Task: estimate the DFT-PBEsol result for RhCuAl (P-3m1).
Answer: atomic volume 12.8 A^3/atom

Task: estimate the rMS-RPBEl result for hexagonal TaB₂ (-3% uniaxial strain along [11-20]).
Answer: atomic volume 9.0 A^3/atom
As measured, unstrained TaB2 (P6/mmm) has a volume of 8.98 Å³/atom (diffraction).

Q: What does DFT-PBEsol give for ZrNbSb (I4/mmm)?
A: The atomic volume is 20.6 A^3/atom.

Q: What does DFT-PBEsol give for V₆Mo₃ZnW₂ (Immm)?
A: The atomic volume is 14.0 A^3/atom.

Q: What does DFT-r2SCAN give for Y₂InP (C2/m)?
A: The atomic volume is 26.3 A^3/atom.

Q: What does DFT-r2SCAN give for Ga₄C₃ (R3̄m)?
A: The atomic volume is 12.3 A^3/atom.

Task: estimate the PET-OMat-S (machine-learned potential) result for TaCo₂B₂ (Fmmm).
Answer: atomic volume 9.6 A^3/atom

Task: estimate the HISS result for BaSr₃Zn₂ (P4mm).
Answer: atomic volume 40.6 A^3/atom

Task: estimate the DFT (LDA) result for Si₂Cl (R3̄m).
Answer: atomic volume 22.3 A^3/atom

Task: estimate the rVV10 result for C₂HgN₂S₂ (C2/m).
Answer: atomic volume 19.7 A^3/atom
In experiments on it, the volume is 20.12 Å³/atom (diffraction).

Q: What does PET-OMAD-S+D3(BJ) (machine-learned potential) give for MgCaTe₂ (P4/mmm)?
A: The atomic volume is 27.2 A^3/atom.

Task: estimate the MACE-MPA-0 (machine-learned potential) result for Cd₂Zn₂S₃Se (Cmm2) (+1.2% uniaxial strain along [010]).
Answer: atomic volume 24.0 A^3/atom